Computed values

compound & space group & system & lab value & theory & computed lowest direct bandgap [eV] \\
\hline
tetragonal cadmium diphosphide & - & - & band gap 2.02 eV (single crystal, 293 K) & HSE06@PBE & 2.313 \\
tetragonal ordered In$_{0.5}$Ga$_{0.5}$YN$_{2}$ & #82 & under 10 GPa & - & HSE06@PBE & 3.269 \\
orthorhombic Ti$_{2}$SnO$_{6}$ & #21 & - & - & DFT (PBE) & 3.429 \\
rhombohedral LaBiAl$_{2}$O$_{6}$ & #155 & +0.75% (0001) biaxial strain & - & WC & 2.564 \\
trigonal ZrSnS$_{3}$Se & #156 & under 1.5 GPa & - & GW (G0W0@PBE) & 2.021 \\
orthorhombic In$_{2}$AlN$_{3}$ & #44 & -1.2% uniaxial strain parallel to [001] & - & HSE06@PBE & 1.609 \\
Cd2HgTe3 & P3m1 & +2.25% shear strain between [1-100] and [11-20] & - & PBE0 & 1.345 \\
tin monosulfide & - & atomically thin sheet, with the lattice vectors of SnSe & - & HSE06 hybrid DFT & 2.026 \\
tetragonal Ba$_{2}$HfPbO$_{6}$ & #123 & - & - & HSEsol & 2.028 \\
trigonal YGe$_{2}$SbTe$_{5}$ & #156 & uniaxially strained by +2.4% along [0001], zero transverse strain & - & rev-vdW-DF2 & 0.624 \\
tetragonal PbSnO$_{2}$ & #99 & uniaxially strained by +1.5% along [110], zero transverse strain & - & DFT-LDA & 1.609 \\
trigonal ordered Ti$_{0.5}$Hf$_{0.5}$S$_{2}$ & #156 & - & - & DFT (PBEsol) & 0.404 \\
trigonal ZrSSe & #156 & - & - & GW (G0W0@LDA) & 1.878 \\
hexagonal silver chloride & #186 & - & AgCl (phase not stated): smallest direct gap 5.46 eV (4.2 K, exciton peak plus binding energy, optical absorption) & HSE06@PBE & 2.612 \\
zinc-blende boron phosphide & #216 & -1.5% uniaxial strain parallel to [111] & BP (F-43m): smallest direct gap 4.25 eV (film, photo- and electroreflectance) & GW (G0W0@PBE) & 4.133 \\
cubic NaBeAs & #216 & - & - & HSE06@PBE & 2.480 \\
tetragonal lead titanate & #99 & +2% (001) biaxial strain, out-of-plane dimension fixed & - & DFT (PBE) & 2.068 \\
CdZnS2 & P3m1 & on the lattice of CdZnSe2 & - & HSE06 hybrid DFT & 2.175 \\
cubic indium fluoride & #221 & with the lattice vectors of ScF$_{3}$ & unstrained InF3 (R-3c): band gap 8.2 eV & PBE0 & 8.177 \\
hexagonal InGaAlN$_{3}$ & #186 & - & - & DFT (PBEsol) & 0.914 \\
ZrNiGe & F-43m & on the lattice of TiNiGe & - & DFT (PBEsol) & 0.876 \\
Br$_5$CsIPdRb & No. 44 & applied [010]–[100] shear of +1.5% & - & HSE06@PBE & 1.168 \\
rhombohedral KNbO3 & R3m & +2% uniaxial strain along [11-20] & - & DFT (PBE) & 2.951 \\
monoclinic Ba$_{2}$LaNbO$_{6}$ & #12 & -2.4% (010) biaxial strain & - & mBJ & 4.201 \\